Formula, Space group, System, lab value, Theory, Remark, Computed energy gap [eV]
Ta6MoRh, Cmmm, -, -, HSE06 hybrid DFT, -, 0.00
K2HfCl2I4, C2/m, uniaxial [001] strain of -1.2%, -, RS-DDH, -, 4.00
WMo3SSe7, P3m1, at 3 GPa, -, HSE06+D3(BJ), -, 0.83
Na2LaO6I, R-3, -1% biaxial strain in the (11-20) plane, -, DFT-LDA, -, 2.46
ordered Zn0.25Hg0.75S, Amm2, -, -, mBJ, -, 1.23
CuSiPS, R3m, -, -, HSE06 hybrid DFT, -, 0.96
ZnLa2, Cmcm, -, -, optB86b-vdW, -, 0.00
AgLaO2, P6_3/mmc, -, -, r2SCANh, -, 2.47
In2GaAlAs4, R3m, -, -, CAM-B3LYP, -, 3.06
In2BiSbSe4, P2/m, -0.8% biaxial strain in the (001) plane, -, HSEsol, -, 0.00
CoAlO3, R-3, -, -, HSE06 hybrid DFT, -, 4.44
LaRu2Al2B, P4/mmm, -, -, HSE06 hybrid DFT, -, 0.00
Sc4As3S, Cmmm, -2% isotropic strain within the (001) plane, -, DFT-LDA, -, 0.00
ordered Cd0.5Zn0.5S, R3m, -, -, r2SCAN0, -, 3.40
Lu3GaSiGe3O14, C2/m, -, -, PBEsol0, -, 4.55
Sc2HfPt2, P-3m1, -, -, HSE06 hybrid DFT, -, 0.00
AgZr2Al, P4/mmm, -, -, HSE12s, -, 0.00
BaAg2SiS2Te2, C2, "(001) plane strained biaxially by +2.4%, remaining dimensions unchanged", -, HSE06 hybrid DFT, -, 1.86
ZrAuIn, F-43m, -, -, HSEsol, -, 0.70
BaMnPF, P4/nmm, -, -, HISS, doubtful, 1.01
In5NP3As, Imm2, "-3% uniaxial strain along [100], other dimensions held", -, r2SCAN-L, -, 0.00
V3Mo2, Fmmm, -, -, HSE06 hybrid DFT, -, 0.00
LaAuO2, R-3m, -, -, DFT-LDA, -, 2.43
c-BN, -, uniaxial [111] strain of +2.4%, "unstrained BN (cubic (zincblende), F-43m): band gap = 6.0 eV (indirect)", DFT-LDA, -, 4.37
Nb2Ru, I4/mmm, -, -, BEEF-vdW, -, 0.00
MgZn5S2Se4, Cm, uniaxial [001] strain of -1%, -, r2SCAN meta-GGA, -, 2.21
In2Al3GaAs4P2, Cm, at 2 GPa, -, HSE06 hybrid DFT, -, 1.52
half-Heusler HfPdSn, F-43m, -2.4% isotropic strain within the (111) plane, -, GGA-PBEsol, -, 0.26
NbRuNiAl, I-4m2, at 4 GPa, -, HSE06 hybrid DFT, -, 0.00
TiVC, Pmn2_1, -, -, DFT-LDA, -, 0.00
LaPd2Ga, P6_3/mmc, in the ScPd2Ga lattice, -, DFT-LDA, -, 0.00
trigonal Cs3Bi2Cl9, -, -, "Cs3Bi2Cl9 (Pnma): optical gap = 3.28 eV (the energy of the exciton peak, at room temperature, by spectroscopic ellipsometry, on a single crystal)", HSE06 hybrid DFT, -, 4.04